Relaxed structures from a DFT study of interstitial W in MoSi2 (P6222)

They can include metastable forms and reference structures, such as a clean host or a free molecule. Learned potentials proposed many of the starting structures, and made any amorphous part.

A periodic cell (Mo54Si108W, charge +2), relaxed in r2SCAN with forces of up to 0.22 eV/Å left:
163
Lattice="0 0 13.1544 13.7519 0 0 6.876 11.9095 0" pbc="T T T"
Mo 11.464 0.007 0.007
Mo 6.915 0.056 0.047
Si 4.597 1.305 0.001
Si 9.173 1.308 0.012
Si 13.758 1.302 0.001
Si 2.302 2.662 0.004
Si 6.888 2.662 0.009
Si 11.463 2.668 0.01
Mo 4.594 3.966 0.003
Mo 9.172 3.985 0.004
Mo 13.757 3.962 0.007
Si 16.079 5.245 0.018
Si 6.872 5.263 0.008
Si 11.471 5.269 0.008
Si 4.59 6.63 0.012
Si 9.143 6.605 0.031
Mo 6.865 7.933 0.021
Mo 11.481 7.907 0.008
Mo 16.076 7.929 0.03
Si 18.339 9.238 0.016
Si 11.474 10.638 0.026
Si 16.059 10.621 0.019
Mo 9.17 11.904 -0.001
Si 13.83 6.596 0.097
Si 13.812 9.214 0.059
Si 9.045 9.375 0.18
Si 3.462 0.661 2.195
Si 8.053 0.666 2.202
Si 12.623 0.658 2.192
Mo 1.147 1.987 2.187
Mo 5.726 1.998 2.201
Mo 10.317 1.995 2.198
Si 3.428 3.319 2.196
Si 8.002 3.32 2.194
Si 12.59 3.323 2.194
Si 5.75 4.612 2.198
Si 10.335 4.616 2.196
Si 14.926 4.61 2.201
Mo 3.443 5.95 2.199
Mo 8.017 5.951 2.198
Mo 12.613 5.955 2.202
Si 5.701 7.288 2.192
Si 10.3 7.29 2.187
Si 14.906 7.287 2.214
Si 8.011 8.57 2.232
Si 12.631 8.587 2.201
Si 17.223 8.592 2.201
Mo 10.321 9.933 2.209
Mo 14.909 9.928 2.203
Mo 19.477 9.934 2.195
Si 7.992 11.277 2.2
Si 12.597 11.28 2.194
Si 17.177 11.271 2.198
Si 14.909 8.569 4.342
Si 1.113 0.664 4.375
Si 5.703 0.661 4.383
Si 10.294 0.658 4.385
Mo 3.44 1.995 4.38
Mo 8.019 1.986 4.392
Mo 12.603 1.994 4.381
Si 5.74 3.32 4.384
Si 10.329 3.323 4.383
Si 14.919 3.318 4.384
Si 3.416 4.612 4.38
Si 7.992 4.611 4.376
Si 12.582 4.615 4.379
Mo 14.901 5.95 4.378
Mo 5.724 5.95 4.38
Mo 10.304 5.954 4.376
Si 8.014 7.287 4.363
Si 12.619 7.291 4.389
Si 17.219 7.288 4.385
Si 5.696 8.592 4.374
Si 10.285 8.586 4.376
Mo 8.01 9.926 4.373
Mo 12.597 9.934 4.368
Mo 17.193 9.933 4.383
Si 10.322 11.278 4.385
Si 14.928 11.278 4.378
Si 19.494 11.27 4.379
Si 13.886 9.386 6.388
Mo 2.255 0.053 6.532
Si 9.09 6.596 6.483
Si 13.776 6.597 6.539
Mo 6.843 7.929 6.545
Si 9.109 9.216 6.521
Mo 11.456 0.008 6.57
Si 4.572 1.303 6.579
Si 9.162 1.304 6.578
Si 13.749 1.306 6.566
Si 2.279 2.662 6.57
Si 6.864 2.663 6.575
Si 11.455 2.668 6.567
Mo 4.574 3.966 6.575
Mo 9.163 3.964 6.57
Mo 13.749 3.985 6.569
Si 6.842 5.246 6.561
Si 11.45 5.268 6.569
Si 16.049 5.263 6.57
Si 4.577 6.63 6.566
Mo 11.435 7.905 6.568
Mo 16.055 7.934 6.554
Si 18.335 9.239 6.56
Si 6.86 10.619 6.558
Si 11.442 10.635 6.555
Si 16.087 10.632 6.582
Mo 13.749 11.905 6.579
Si 13.145 8.375 8.278
Si 10.119 7.084 8.576
Mo 10.136 10.022 8.591
Mo 7.969 5.923 8.736
Si 7.974 8.602 8.729
Si 7.945 11.299 8.743
Si 3.441 0.646 8.771
Si 8.039 0.644 8.775
Si 12.611 0.662 8.761
Mo 5.728 1.971 8.77
Mo 10.312 1.985 8.767
Mo 14.882 1.994 8.772
Si 3.413 3.3 8.764
Si 7.988 3.301 8.761
Si 12.592 3.311 8.756
Si 5.734 4.579 8.768
Si 10.332 4.563 8.766
Si 14.919 4.601 8.772
Mo 3.451 5.939 8.772
Mo 12.618 5.933 8.79
Si 15.067 7.227 8.843
Si 5.695 7.283 8.753
Si 17.238 8.599 8.76
Mo 14.967 9.925 8.769
Mo 19.463 9.93 8.759
Si 12.563 11.166 8.803
Si 17.186 11.273 8.777
W 11.476 8.48 9.859
Mo 10.302 5.937 10.939
Si 7.863 7.225 10.898
Si 10.359 11.173 10.932
Si 1.128 0.644 10.957
Si 5.726 0.649 10.961
Si 10.309 0.662 10.972
Mo 3.439 1.971 10.963
Mo 8.038 1.995 10.959
Mo 12.607 1.986 10.966
Si 5.756 3.301 10.969
Si 10.328 3.313 10.975
Si 14.934 3.3 10.971
Si 3.435 4.578 10.964
Si 8 4.603 10.96
Si 12.588 4.56 10.964
Mo 5.717 5.94 10.96
Mo 14.952 5.921 10.998
Si 17.226 7.284 10.979
Si 5.684 8.598 10.97
Si 14.94 8.604 11.004
Mo 7.952 9.927 10.963
Mo 17.208 9.929 10.973
Si 14.977 11.299 10.988
Si 19.487 11.273 10.956
Si 12.8 7.073 11.162
Mo 12.786 10.035 11.151
Si 9.792 8.395 11.421
Si 6.836 10.63 13.151

A periodic cell (Mo54Si108W), relaxed in r2SCAN:
163
Lattice="0 0 13.1544 13.7519 0 0 6.876 11.9095 0" pbc="T T T"
Mo 11.466 0.007 0.006
Si 9.176 1.311 0.002
Si 13.757 1.305 0.001
Mo 6.882 7.954 0
Si 9.161 9.247 -0.001
Si 18.345 9.255 0.005
Si 6.876 10.618 0.007
Si 16.073 10.631 0.002
Mo 9.178 11.903 0.006
Si 12.758 8.752 1.903
Si 10.153 7.238 1.981
Si 14.967 4.591 2.14
Mo 3.532 5.927 2.105
Mo 12.574 6.001 2.133
Si 3.467 0.641 2.18
Si 8.056 0.65 2.198
Si 12.634 0.664 2.198
Mo 1.161 1.976 2.181
Mo 5.742 1.979 2.192
Mo 10.323 1.995 2.201
Si 3.453 3.296 2.169
Si 8.002 3.317 2.192
Si 12.603 3.332 2.169
Si 5.752 4.611 2.17
Si 10.317 4.593 2.187
Mo 8.003 5.956 2.171
Si 5.719 7.288 2.178
Si 14.916 7.28 2.174
Si 8.021 8.604 2.203
Si 17.241 8.573 2.192
Mo 10.332 9.885 2.19
Mo 14.915 9.943 2.191
Mo 19.485 9.938 2.198
Si 8.004 11.272 2.188
Si 12.6 11.291 2.22
Si 17.187 11.272 2.202
Si 11.68 7.815 3.587
Mo 15.157 5.87 4.224
Si 3.513 4.592 4.325
Si 12.556 4.613 4.323
Mo 10.265 5.966 4.329
Si 14.883 8.53 4.336
Si 1.122 0.674 4.39
Si 5.721 0.652 4.409
Si 10.285 0.656 4.39
Mo 3.461 1.973 4.382
Mo 8.028 1.984 4.382
Mo 12.618 2.018 4.384
Si 5.776 3.313 4.384
Si 10.342 3.347 4.399
Si 14.975 3.34 4.357
Si 8.001 4.621 4.385
Mo 5.755 5.952 4.38
Si 8.01 7.274 4.39
Si 17.236 7.256 4.36
Si 5.702 8.587 4.38
Mo 12.559 9.934 4.413
Mo 17.188 9.917 4.381
Mo 7.979 9.967 4.384
Si 14.911 11.244 4.401
Si 10.335 11.309 4.385
Si 19.476 11.289 4.385
Si 10.039 8.789 4.681
W 13.075 6.902 5.145
Si 16.17 5.245 6.494
Si 13.725 9.112 6.537
Mo 2.28 0.023 6.591
Mo 6.87 0.003 6.585
Mo 11.451 0.015 6.575
Si 4.587 1.306 6.589
Si 9.168 1.305 6.575
Si 13.747 1.332 6.582
Si 2.294 2.679 6.575
Si 6.894 2.662 6.581
Si 11.46 2.724 6.58
Mo 4.615 3.965 6.582
Mo 9.169 3.995 6.584
Mo 13.76 4.001 6.6
Si 6.883 5.274 6.584
Si 11.513 5.397 6.586
Si 4.598 6.646 6.573
Si 9.136 6.661 6.618
Mo 16.092 7.933 6.604
Mo 6.858 7.957 6.586
Si 18.336 9.248 6.574
Si 6.84 10.647 6.585
Si 11.426 10.612 6.63
Si 16.021 10.596 6.572
Mo 11.295 8.02 6.72
Si 9.049 9.327 6.742
Si 14.13 6.418 7.077
Si 3.454 0.659 8.783
Si 8.041 0.657 8.759
Si 12.617 0.662 8.77
Mo 5.735 1.992 8.775
Mo 10.314 1.99 8.76
Mo 14.897 1.996 8.775
Si 3.434 3.32 8.768
Si 8.006 3.325 8.764
Si 12.586 3.32 8.779
Si 5.757 4.619 8.777
Si 10.339 4.631 8.764
Si 14.947 4.606 8.816
Mo 3.465 5.945 8.792
Mo 7.997 5.962 8.786
Si 5.706 7.29 8.773
Si 10.236 7.311 8.825
Si 7.987 8.593 8.822
Si 12.613 8.603 8.768
Si 17.245 8.609 8.759
Mo 14.884 9.926 8.759
Mo 19.475 9.943 8.775
Mo 10.264 9.975 8.839
Si 7.989 11.283 8.793
Si 12.581 11.269 8.769
Si 17.163 11.271 8.763
Mo 12.588 5.919 8.879
Si 15.016 7.373 8.93
Mo 12.623 9.948 10.95
Si 14.93 11.278 10.946
Si 1.128 0.658 10.969
Si 5.716 0.657 10.957
Si 10.303 0.657 10.96
Mo 3.44 1.987 10.963
Mo 8.032 1.985 10.956
Mo 12.606 1.986 10.968
Si 5.762 3.318 10.957
Si 10.332 3.323 10.952
Si 14.924 3.317 10.976
Si 3.43 4.61 10.963
Si 8.002 4.614 10.959
Si 12.581 4.607 10.984
Mo 5.739 5.961 10.968
Mo 10.292 5.951 10.969
Mo 14.93 5.965 10.995
Si 8.018 7.298 10.96
Si 12.651 7.318 10.964
Si 17.233 7.297 10.972
Si 5.714 8.605 10.969
Si 10.273 8.602 10.968
Si 14.91 8.628 10.98
Mo 8.003 9.937 10.981
Mo 17.201 9.936 10.959
Si 10.338 11.289 10.977
Si 19.504 11.274 10.966
Si 13.84 9.313 13.046
Si 4.597 1.307 13.148
Si 2.303 2.663 13.147
Si 6.883 2.666 13.148
Mo 4.604 3.938 13.124
Mo 13.761 3.968 13.149
Si 6.869 5.255 13.148
Si 11.453 5.267 13.144
Si 16.075 5.26 13.142
Si 9.111 6.61 13.072
Si 4.613 6.656 13.137
Si 13.767 6.658 13.145
Mo 11.459 7.96 13.095
Si 11.472 10.619 13.148
Mo 6.887 0.011 13.151
Si 11.459 2.669 13.151
Mo 9.17 3.961 13.151
Mo 16.061 7.962 13.153

A periodic cell (Mo54Si108W, charge -2), relaxed in r2SCAN with forces of up to 0.13 eV/Å left:
163
Lattice="0 0 13.1544 13.7519 0 0 6.876 11.9095 0" pbc="T T T"
Si 9.144 1.325 0.016
Si 11.434 2.641 0.004
Mo 9.166 3.95 0.002
Si 6.881 5.234 0.027
Si 11.443 5.263 0.002
Si 4.576 6.578 0.014
Si 9.14 6.628 0.001
Si 16.052 10.624 -0.001
Mo 11.359 0.107 0.092
Mo 6.828 7.702 0.121
Si 18.27 9.088 0.12
Si 6.914 11.578 1.015
Si 3.541 0.703 2.145
Si 8.016 0.639 2.196
Mo 1.169 1.963 2.202
Mo 5.736 1.972 2.182
Si 3.416 3.312 2.201
Si 7.995 3.317 2.212
Si 12.581 3.323 2.19
Si 5.755 4.591 2.202
Si 10.324 4.612 2.203
Si 14.931 4.593 2.183
Mo 3.42 5.916 2.204
Mo 12.616 5.933 2.176
Si 5.678 7.226 2.228
Si 10.291 7.266 2.175
Si 14.874 7.264 2.184
Si 8.02 8.574 2.189
Si 12.64 8.559 2.18
Si 17.173 8.554 2.234
Mo 10.357 9.888 2.199
Mo 14.886 9.907 2.184
Si 12.598 11.234 2.174
Si 17.099 11.225 2.205
Mo 10.266 2.013 2.26
Mo 8.064 5.895 2.253
Mo 19.352 9.846 2.261
Si 12.361 0.718 2.371
Si 8.451 11.323 2.491
Si 5.735 0.642 4.379
Si 10.257 0.627 4.405
Si 1.127 0.696 4.445
Mo 3.472 1.984 4.396
Mo 8.008 1.968 4.401
Mo 12.609 2.001 4.416
Si 5.754 3.302 4.393
Si 10.34 3.342 4.401
Si 14.932 3.319 4.377
Si 3.429 4.6 4.391
Si 8 4.592 4.398
Si 12.597 4.617 4.382
Mo 5.719 5.921 4.397
Mo 10.341 5.944 4.384
Mo 14.902 5.937 4.375
Si 8.065 7.276 4.372
Si 12.639 7.266 4.374
Si 17.201 7.256 4.397
Si 5.697 8.545 4.391
Si 10.322 8.548 4.372
Si 14.884 8.569 4.386
Mo 8.06 9.893 4.415
Mo 12.629 9.909 4.376
Mo 17.149 9.894 4.413
Si 14.91 11.236 4.39
Si 19.506 11.222 4.391
Si 10.392 11.253 4.403
Mo 11.466 0.011 6.548
Mo 11.495 7.912 6.545
Mo 2.316 0.007 6.559
Si 4.612 1.293 6.573
Si 9.169 1.294 6.58
Si 13.769 1.314 6.57
Si 2.314 2.672 6.576
Si 6.886 2.663 6.579
Si 11.458 2.675 6.575
Mo 4.593 3.965 6.585
Mo 9.178 3.962 6.57
Mo 13.769 3.972 6.573
Si 6.887 5.258 6.573
Si 11.479 5.274 6.569
Si 16.055 5.271 6.577
Si 4.587 6.621 6.576
Si 9.191 6.621 6.56
Si 13.767 6.631 6.569
Mo 6.889 7.912 6.551
Mo 16.048 7.915 6.58
Si 9.214 9.218 6.55
Si 13.773 9.225 6.57
Si 18.334 9.215 6.564
Si 6.892 10.608 6.555
Si 11.507 10.601 6.56
Si 16.048 10.604 6.58
Mo 13.769 11.9 6.574
Si 3.488 0.64 8.748
Si 12.634 0.706 8.678
Mo 1.158 1.992 8.747
Mo 10.307 1.988 8.748
Si 12.591 3.357 8.745
Mo 8.045 5.932 8.749
Si 5.725 7.274 8.731
Si 8.112 8.525 8.677
Si 12.641 8.59 8.748
Mo 10.403 9.901 8.678
Mo 19.461 9.92 8.674
Si 12.604 11.247 8.75
Si 8.008 11.297 8.69
Si 8.045 0.644 8.765
Mo 5.749 1.979 8.755
Si 3.432 3.325 8.761
Si 8.013 3.316 8.764
Si 5.768 4.607 8.768
Si 10.337 4.622 8.759
Si 14.931 4.628 8.757
Mo 3.448 5.957 8.768
Mo 12.618 5.954 8.763
Si 10.333 7.274 8.754
Si 14.891 7.288 8.771
Si 17.223 8.584 8.77
Mo 14.915 9.919 8.765
Si 17.184 11.254 8.753
W 8.193 9.91 10.693
Si 19.283 11.424 10.72
Si 1.12 0.596 10.906
Si 5.731 0.637 10.935
Mo 3.472 1.99 10.922
Mo 12.582 2.04 10.889
Si 5.756 3.312 10.948
Si 14.942 3.328 10.925
Si 3.438 4.618 10.949
Mo 5.736 5.94 10.938
Si 8.064 7.299 10.948
Si 5.826 8.524 10.86
Si 10.354 11.244 10.901
Si 10.258 0.697 10.979
Mo 8.021 1.987 10.954
Si 10.327 3.338 10.951
Si 8.002 4.617 10.963
Si 12.581 4.643 10.954
Mo 10.324 5.947 10.959
Mo 14.899 5.946 10.959
Si 12.632 7.296 10.95
Si 17.249 7.297 10.971
Si 10.323 8.594 10.959
Si 14.898 8.589 10.957
Mo 12.626 9.919 10.954
Mo 17.234 9.937 10.968
Si 14.945 11.248 10.957
Mo 6.43 10.209 12.425
Si 13.844 1.521 12.922
Mo 2.302 0.041 13.092
Si 4.603 1.286 13.105
Si 2.339 2.671 13.136
Si 6.877 2.656 13.148
Mo 4.588 3.945 13.149
Mo 13.748 3.966 13.142
Si 16.045 5.267 13.142
Si 13.734 6.647 13.142
Mo 11.454 7.937 13.144
Mo 16.021 7.912 13.142
Si 9.003 9.248 13.13
Si 13.751 9.234 13.14
Si 11.44 10.594 13.122
Mo 13.751 11.902 13.138

A periodic cell (Mo24Si48W, charge -2), relaxed in HSE06 with forces of up to 0.19 eV/Å left:
73
Lattice="0 -7.9397 -6.5772 0 -7.9397 6.5772 -9.1679 0 -6.5772" pbc="T T T"
Si -8.008 -8.633 -11.043
Si -8.186 -4.526 -9.057
Si -7.912 -7.372 -8.915
Mo -8.007 -9.942 -8.809
Si -5.669 -8.615 -8.831
Mo -7.307 -5.717 -7.35
Si -6.778 -2.491 -6.853
Mo -9.142 -11.945 -6.65
Si -9.164 -14.636 -6.635
Si -6.855 -13.233 -6.649
Si -6.838 -10.656 -6.605
Si -9.164 -9.318 -6.621
Si -4.596 -9.268 -6.617
Mo -2.288 -7.981 -6.598
Si -4.732 -6.664 -6.647
Mo -6.897 -8.21 -6.476
Si -6.825 -4.356 -5.622
Mo -8.025 -13.945 -4.539
Si -5.721 -12.565 -4.504
Si -7.979 -11.253 -4.51
Si -1.136 -4.68 -4.452
Si -3.339 -3.303 -4.474
Si -3.418 -11.292 -4.43
Mo -5.665 -10.013 -4.381
Mo -1.156 -9.917 -4.38
Si -8.068 -8.635 -4.411
Si -3.457 -8.622 -4.43
Si -5.731 -7.315 -4.439
Si -1.095 -7.334 -4.418
Mo -8.147 -6.053 -4.361
Mo -3.386 -6.004 -4.412
Mo -5.687 -2.058 -4.447
Si -8.238 -3.28 -4.263
Si -5.303 -4.596 -4.131
W -5.542 -13.96 -2.521
Si -3.401 -12.617 -2.287
Si -5.756 -11.369 -2.276
Mo -3.39 -9.964 -2.25
Mo -8.053 -9.94 -2.297
Si -5.656 -8.629 -2.28
Si -3.416 -15.257 -2.229
Mo -1.17 -13.944 -2.2
Si -1.172 -11.302 -2.235
Si -1.069 -8.605 -2.222
Si -3.407 -7.352 -2.246
Si -8.056 -7.331 -2.234
Mo -5.687 -6.023 -2.204
Mo -1.076 -5.976 -2.241
Si -7.975 -4.677 -2.237
Si -3.329 -4.658 -2.214
Si -5.74 -3.291 -2.18
Si -1.174 -3.315 -2.212
Mo -3.401 -2.012 -2.226
Si -2.315 -13.246 -0.066
Mo -4.557 -11.911 -0.107
Si -2.258 -10.65 -0.084
Si -4.519 -9.281 -0.079
Mo -6.855 -7.993 -0.081
Mo -2.267 -8.013 -0.083
Si -4.518 -6.687 -0.085
Si -2.227 -5.272 -0.055
Mo -4.558 -3.994 -0.073
Si -2.284 -2.668 -0.014
Si -0.025 -1.359 -0.041
Si -0.026 -6.822 0.069
Mo -0.058 -3.886 0.054
Si -5.612 -7.399 2.046
Mo -3.346 -6.018 2.043
Mo -1.157 -9.979 2.135
Si -3.42 -8.639 2.146
Si -1.159 -7.329 2.175
Si -1.202 -4.678 2.157
Si -1.135 -8.629 4.352

A periodic cell (Mo24Si48W, charge -4), relaxed in HSE06 with forces of up to 0.14 eV/Å left:
73
Lattice="0 -7.9397 -6.5772 0 -7.9397 6.5772 -9.1679 0 -6.5772" pbc="T T T"
Si -8.016 -8.5 -10.986
Mo -8.075 -9.908 -8.79
Si -5.76 -8.727 -8.661
Si -8.084 -7.279 -8.729
Mo -5.737 -5.937 -8.653
Si -8.038 -4.535 -8.723
W -7.454 -12.985 -7.275
Si -4.617 -9.296 -6.562
Mo -6.919 -7.991 -6.575
Mo -2.272 -7.946 -6.624
Si -4.563 -6.665 -6.597
Si -6.909 -5.224 -6.585
Si -6.869 -2.609 -6.632
Si -9.156 -1.249 -6.617
Si -9.088 -14.588 -6.491
Si -6.959 -10.642 -6.484
Mo -4.531 -11.967 -6.389
Si -6.068 -13.841 -5.717
Si -3.433 -8.615 -4.462
Si -5.708 -7.346 -4.502
Mo -8.11 -5.966 -4.537
Mo -3.394 -5.976 -4.509
Si -8.024 -3.131 -4.546
Si -3.388 -11.246 -4.366
Mo -5.752 -9.919 -4.387
Mo -1.144 -9.875 -4.423
Si -8.116 -8.547 -4.361
Si -1.143 -7.236 -4.383
Si -5.791 -4.59 -4.415
Mo -5.771 -1.967 -4.391
Si -8.061 -11.218 -4.334
Si -1.23 -4.583 -4.322
Si -3.484 -3.319 -4.346
Mo -8.025 -13.786 -4.161
Si -5.744 -15.355 -4.132
Si -5.759 -12.39 -4.084
Si -8.309 -4.441 -2.692
Mo -5.614 -6.122 -2.521
Si -3.408 -7.318 -2.392
Si -5.651 -8.597 -2.286
Si -3.5 -15.26 -2.165
Mo -1.117 -13.824 -2.182
Si -3.411 -12.554 -2.155
Mo -8.073 -9.912 -2.222
Mo -3.408 -9.912 -2.234
Si -1.131 -8.574 -2.191
Si -7.97 -7.126 -2.229
Mo -1.235 -5.952 -2.175
Si -3.531 -4.692 -2.152
Si -1.242 -3.3 -2.181
Si -5.757 -11.154 -2.099
Si -1.217 -11.166 -2.101
Si -5.838 -3.492 -2.094
Mo -3.544 -2.05 -2.147
Si -4.424 -6.652 -0.404
Mo -6.706 -8.013 -0.195
Si -2.29 -13.101 0.015
Mo -4.612 -11.844 0.012
Si -4.582 -9.219 -0.02
Si -0.08 -9.231 0.049
Mo -2.329 -7.905 0.019
Si -0.064 -6.64 -0.024
Si -2.347 -5.249 0.031
Mo -0.036 -3.925 -0.021
Si -2.311 -2.663 -0.008
Si -2.375 -10.517 0.07
Mo -0.228 -11.668 0.191
Si -3.484 -8.573 2.205
Si -1.202 -7.254 2.225
Si -1.188 -4.593 2.171
Mo -1.284 -9.82 2.301
Mo -3.456 -5.955 2.306
Si -1.084 -8.512 4.399

A periodic cell (Mo24Si48W, charge -1, net moment 1 μB), relaxed in HSE06 with forces of up to 0.33 eV/Å left:
73
Lattice="0 -7.9397 -6.5772 0 -7.9397 6.5772 -9.1679 0 -6.5772" pbc="T T T"
Si -8.01 -8.635 -11.049
Si -8.172 -4.533 -9.05
Si -7.927 -7.375 -8.927
Mo -8.005 -9.942 -8.809
Si -5.668 -8.613 -8.824
Mo -7.295 -5.748 -7.354
Si -6.776 -2.468 -6.868
Mo -9.147 -11.946 -6.651
Si -9.162 -14.632 -6.635
Si -6.856 -13.231 -6.644
Si -6.839 -10.657 -6.603
Si -9.162 -9.32 -6.618
Si -4.591 -9.273 -6.618
Mo -2.288 -7.978 -6.604
Si -4.726 -6.666 -6.644
Mo -6.895 -8.209 -6.481
Si -6.842 -4.338 -5.659
Mo -8.029 -13.943 -4.537
Si -5.716 -12.565 -4.505
Si -7.981 -11.254 -4.507
Si -1.137 -4.678 -4.45
Si -3.342 -3.305 -4.471
Si -3.414 -11.295 -4.431
Mo -5.663 -10.011 -4.385
Mo -1.149 -9.925 -4.386
Si -8.064 -8.634 -4.412
Si -3.454 -8.627 -4.43
Si -5.726 -7.324 -4.439
Si -1.097 -7.333 -4.425
Mo -8.103 -6.026 -4.366
Mo -3.392 -6.001 -4.416
Mo -5.696 -2.06 -4.433
Si -8.223 -3.277 -4.256
Si -5.334 -4.615 -4.13
W -5.547 -13.949 -2.507
Si -3.404 -12.617 -2.282
Si -5.746 -11.363 -2.283
Mo -8.053 -9.934 -2.303
Si -5.659 -8.632 -2.28
Si -3.419 -15.256 -2.23
Mo -1.161 -13.944 -2.208
Si -1.175 -11.302 -2.234
Mo -3.396 -9.967 -2.247
Si -1.074 -8.608 -2.222
Si -8.054 -7.327 -2.235
Si -3.408 -7.349 -2.243
Mo -5.696 -6.025 -2.2
Mo -1.079 -5.976 -2.236
Si -7.98 -4.678 -2.226
Si -3.333 -4.659 -2.217
Si -5.744 -3.298 -2.176
Si -1.174 -3.319 -2.218
Mo -3.404 -2.015 -2.23
Si -2.314 -13.248 -0.066
Mo -4.567 -11.907 -0.079
Si -2.26 -10.647 -0.08
Si -4.52 -9.279 -0.067
Mo -6.855 -7.99 -0.076
Mo -2.268 -8.008 -0.075
Si -4.52 -6.687 -0.077
Si -2.232 -5.276 -0.057
Mo -4.555 -3.997 -0.076
Mo -0.048 -3.889 0.037
Si -2.285 -2.671 -0.021
Si -0.024 -1.355 -0.045
Si -0.034 -6.827 0.067
Mo -3.341 -6.019 2.044
Mo -1.152 -9.979 2.137
Si -5.622 -7.392 2.055
Si -3.418 -8.64 2.15
Si -1.155 -7.331 2.179
Si -1.197 -4.677 2.154
Si -1.134 -8.629 4.35

A periodic cell (Mo24Si48W, charge -3, net moment 1 μB), relaxed in HSE06 with forces of up to 0.14 eV/Å left:
73
Lattice="0 -7.9397 -6.5772 0 -7.9397 6.5772 -9.1679 0 -6.5772" pbc="T T T"
Si -8.033 -8.505 -10.984
Mo -8.08 -9.905 -8.795
Si -5.751 -8.698 -8.666
Si -8.078 -7.281 -8.725
Mo -5.728 -5.938 -8.657
Si -8.026 -4.535 -8.722
W -7.5 -13.014 -7.299
Si -4.615 -9.281 -6.572
Mo -6.909 -7.985 -6.564
Mo -2.27 -7.924 -6.608
Si -4.564 -6.661 -6.581
Si -6.902 -5.226 -6.577
Si -6.863 -2.612 -6.626
Si -9.156 -1.252 -6.618
Si -9.114 -14.596 -6.477
Si -6.959 -10.644 -6.501
Mo -4.611 -3.916 -6.549
Si -6.096 -13.822 -5.741
Si -8.023 -3.137 -4.551
Si -3.439 -8.606 -4.45
Si -5.705 -7.32 -4.462
Mo -8.098 -5.969 -4.529
Mo -3.4 -5.962 -4.472
Si -3.425 -11.246 -4.401
Mo -5.726 -9.928 -4.402
Mo -1.164 -9.88 -4.428
Si -8.116 -8.545 -4.364
Si -1.144 -7.24 -4.369
Si -5.78 -4.602 -4.383
Mo -5.764 -1.972 -4.372
Si -8.049 -11.217 -4.339
Si -1.221 -4.579 -4.322
Si -3.478 -3.302 -4.347
Mo -8.019 -13.784 -4.16
Si -5.75 -15.353 -4.147
Si -5.751 -12.401 -4.089
Si -8.351 -4.427 -2.701
Si -3.388 -7.322 -2.353
Mo -5.587 -6.097 -2.416
Si -5.66 -8.594 -2.271
Si -3.491 -15.236 -2.17
Mo -1.148 -13.83 -2.216
Si -3.423 -12.556 -2.166
Mo -8.056 -9.905 -2.228
Mo -3.422 -9.917 -2.229
Si -1.127 -8.581 -2.191
Si -7.971 -7.135 -2.229
Mo -1.216 -5.952 -2.17
Si -3.466 -4.664 -2.202
Si -1.219 -3.289 -2.185
Si -5.749 -11.158 -2.097
Si -1.238 -11.166 -2.104
Si -5.872 -3.454 -2.121
Mo -3.518 -2.012 -2.147
Si -4.407 -6.736 -0.312
Mo -6.716 -8.024 -0.161
Si -2.298 -13.115 0.017
Si -4.586 -9.251 -0.011
Si -0.067 -9.234 0.046
Mo -2.31 -7.926 0.023
Si -0.047 -6.643 -0.016
Si -2.33 -5.251 0.008
Mo -0.033 -3.922 -0.021
Si -2.312 -2.66 -0.024
Si -2.369 -10.524 0.068
Mo -4.574 -4.056 0.05
Mo -0.222 -11.677 0.187
Si -3.482 -8.576 2.212
Si -1.193 -7.262 2.218
Mo -3.494 -5.944 2.25
Si -1.214 -4.585 2.16
Mo -1.271 -9.823 2.296
Si -1.095 -8.515 4.4

A periodic cell (Mo24Si48W, charge -2), relaxed in DD-RSH-CAM with forces of up to 0.16 eV/Å left:
73
Lattice="0 -7.9397 -6.5772 0 -7.9397 6.5772 -9.1679 0 -6.5772" pbc="T T T"
Si -8.008 -8.636 -11.043
Si -8.186 -4.523 -9.058
Si -7.916 -7.377 -8.916
Mo -8.008 -9.94 -8.803
Si -5.67 -8.618 -8.833
Mo -7.305 -5.718 -7.348
Si -6.78 -2.486 -6.854
Si -9.163 -14.634 -6.635
Si -6.855 -13.235 -6.649
Mo -9.141 -11.947 -6.649
Si -6.837 -10.656 -6.606
Si -9.165 -9.32 -6.62
Si -4.594 -9.269 -6.618
Mo -2.288 -7.981 -6.597
Si -4.728 -6.661 -6.647
Mo -6.895 -8.206 -6.481
Si -6.828 -4.354 -5.624
Mo -8.025 -13.945 -4.537
Si -5.721 -12.566 -4.505
Si -7.981 -11.251 -4.512
Si -1.133 -4.681 -4.452
Si -3.338 -3.302 -4.475
Mo -5.688 -2.058 -4.45
Si -3.42 -11.292 -4.429
Mo -5.667 -10.011 -4.385
Mo -1.158 -9.917 -4.384
Si -8.067 -8.633 -4.413
Si -3.456 -8.623 -4.429
Si -5.732 -7.314 -4.439
Si -1.096 -7.334 -4.418
Mo -8.141 -6.051 -4.363
Mo -3.383 -6.008 -4.413
Si -8.24 -3.278 -4.26
Si -5.301 -4.599 -4.128
W -5.543 -13.962 -2.516
Si -3.399 -12.617 -2.285
Si -5.755 -11.367 -2.278
Mo -3.392 -9.964 -2.25
Mo -8.054 -9.936 -2.3
Si -5.658 -8.63 -2.279
Si -3.413 -15.258 -2.229
Mo -1.167 -13.943 -2.201
Si -1.171 -11.301 -2.235
Si -1.072 -8.607 -2.222
Si -3.406 -7.351 -2.246
Si -8.054 -7.329 -2.234
Mo -5.688 -6.024 -2.204
Mo -1.075 -5.979 -2.242
Si -7.975 -4.678 -2.236
Si -3.331 -4.66 -2.214
Si -5.741 -3.291 -2.179
Si -1.175 -3.316 -2.21
Mo -3.403 -2.013 -2.226
Si -2.313 -13.248 -0.065
Mo -4.558 -11.916 -0.102
Si -2.258 -10.65 -0.084
Si -4.52 -9.28 -0.077
Mo -6.856 -7.987 -0.079
Mo -2.268 -8.013 -0.08
Si -4.518 -6.686 -0.085
Si -2.225 -5.276 -0.056
Mo -4.556 -3.995 -0.071
Si -2.284 -2.667 -0.015
Si -0.024 -1.357 -0.043
Si -0.03 -6.821 0.067
Mo -0.055 -3.888 0.054
Si -5.616 -7.399 2.046
Mo -3.35 -6.017 2.044
Mo -1.155 -9.979 2.135
Si -3.42 -8.64 2.146
Si -1.16 -7.329 2.177
Si -1.201 -4.678 2.157
Si -1.135 -8.629 4.352
